AuCu₂Sn (Amm2), (001) biaxial strain, ε = -1%
functional: GGA-PBE
DOS near EF (about ±0.2 eV): 0.289 states/eV per atom
strain energy per atom: 0.653 meV atom⁻¹
mean in-plane normal stress in the tension-positive convention: -0.560 GPa

TiCoGe (P-62m), (0001) biaxial strain, ε = -0.8%
functional: MACE-MPA-0 (machine-learned potential)
strain energy per atom: 1.111 meV atom⁻¹
mean in-plane normal stress in the tension-positive convention: -1.641 GPa

ilmenite-type NaNbO₃ (R-3), uniaxial strain ε = +1% along [11-20]
functional: GGA-PBE
cell volume per atom: 13.3 Å³/atom
expt.: unstrained NaNbO3 (R-3): volume 12.83 Å³/atom (diffraction)

Hf3CoNiSi3 (Amm2), -0.8% biaxial strain in the (001) plane
functional: GGA-PBE
cell volume per atom: 15.1 Å³/atom

TaPtTe₄ (P2/m)
functional: PBE+D3(BJ)
calculated density: 9.500 g/cm^3
mean NN distance: 2.732 angstrom
lattice constant a: 5.801 angstrom
cell length b: 3.837 angstrom
cell parameter along the c axis: 6.963 angstrom
conventional unit cell angle β: 91.12 deg

In2GaAlSbAs3 (Pmm2), -1% uniaxial strain along [010]
functional: GW (G₀W₀@PBE)
calculated Eg (direct): 0.773 eV

KBiS2 (R-3m)
functional: TPSS
cell volume per atom: 27.7 Å³/atom
expt.: volume 27.18 Å³/atom (293 K, diffraction)

ZrTi₂N₃ (Immm), +1% equibiaxial strain in (001), other strain components zero
functional: r2SCAN+rVV10
DOS near EF (about ±0.2 eV): 0.423 states/eV per atom

Ga₂B₂N₃P (P3m1), fixed Al₂B₂N₃P cell
functional: MS2
DOS near EF (about ±0.2 eV): 0.207 states/eV per atom

BaVSi₃O₉ (Cc)
functional: PBE+U
cell volume per atom: 13.7 Å³/atom

ScGaSi₂O₇ (C2)
functional: LDA
calculated E_gap: 3.88 eV

WMoO6 (P4mm), +0.8% uniaxial strain along [100]
functional: HSEsol
calculated E_gap: 1.13 eV

BaSrTi₂O₆ (Pmm2)
functional: GGA-PBEsol
remark: doubtful: the cell's symmetry or starting geometry may have kept it from a lower structure
lattice constant a: 3.933 angstrom
cell parameter along the c axis: 3.981 angstrom
calculated density: 5.623 g/cm^3
mean NN distance: 2.078 angstrom
distance from oxygen to the closest atom in its first coordination shell: 1.865 angstrom
maximum distance from O to its first-shell neighbors: 2.007 angstrom

InGaTe2, sheet
functional: r²SCAN
mean NN distance: 2.693 angstrom
thickness between the outermost atoms: 5.276 angstrom
lattice constant a: 4.204 angstrom
mean Te-site bond distance (CN = 3): 2.769 angstrom

NbSnC2 (P-3m1)
functional: PET-OMAD-S (machine-learned potential)
formation energy: 0.47 eV/atom

ScN (Fm-3m), fixed TiN cell
functional: GGA-PBEsol
DOS near EF (about ±0.2 eV): 0.048 states/eV per atom

MgZnTe₂ (P3m1)
functional: SevenNet-0 (machine-learned potential)
formation energy: -0.69 eV/atom

ScVGa₂ (Pmmm)
functional: LDA
cell volume per atom: 15.1 Å³/atom

Mg₅HgS₆ (P3m1)
functional: PET-OMat-S (machine-learned potential)
lowest zone-center optical phonon frequency (negative if imaginary): 29.41 cm-1

PbHgSe₂, nanosheet, in-plane εxx = εyy = -1.5%
functional: GLLB-SC
calculated Eg (direct): 1.043 eV

Ca₃RuMnO₇ (I4mm)
functional: PBE+U
cell volume per atom: 12.1 Å³/atom

bcc Sb
functional: r2SCAN+D4
DOS near EF (about ±0.4 eV): 0.583 states/eV per atom
arithmetic mean of the Voigt and Reuss shear moduli: 27.01 GPa
Young's modulus (Voigt–Reuss–Hill average): 71.55 GPa
Poisson's ratio (Voigt–Reuss–Hill average): 0.325
polycrystalline longitudinal sound velocity: 3.682 km/s
polycrystalline shear wave velocity: 1.877 km/s
expt.: Sb (R-3m): shear modulus 20.6 GPa, Young's modulus 77.759 GPa; Sb (α-As type, R-3m): Poisson's ratio 0.25, longitudinal speed of sound 3140 m/s, transverse speed of sound 1800 m/s, or 1.8 km/s

SnPbZrTiO₆ (Imm2), (001) biaxial strain, ε = -2.4%
functional: r²SCAN
harmonic average of the effective mass of holes over crystal directions: 0.628 m0
strain energy per atom: 4.491 meV atom⁻¹
mean in-plane normal stress in the tension-positive convention: -2.046 GPa

AuNi₃ (R-3m)
functional: GGA-PBEsol
cell volume per atom: 12.4 Å³/atom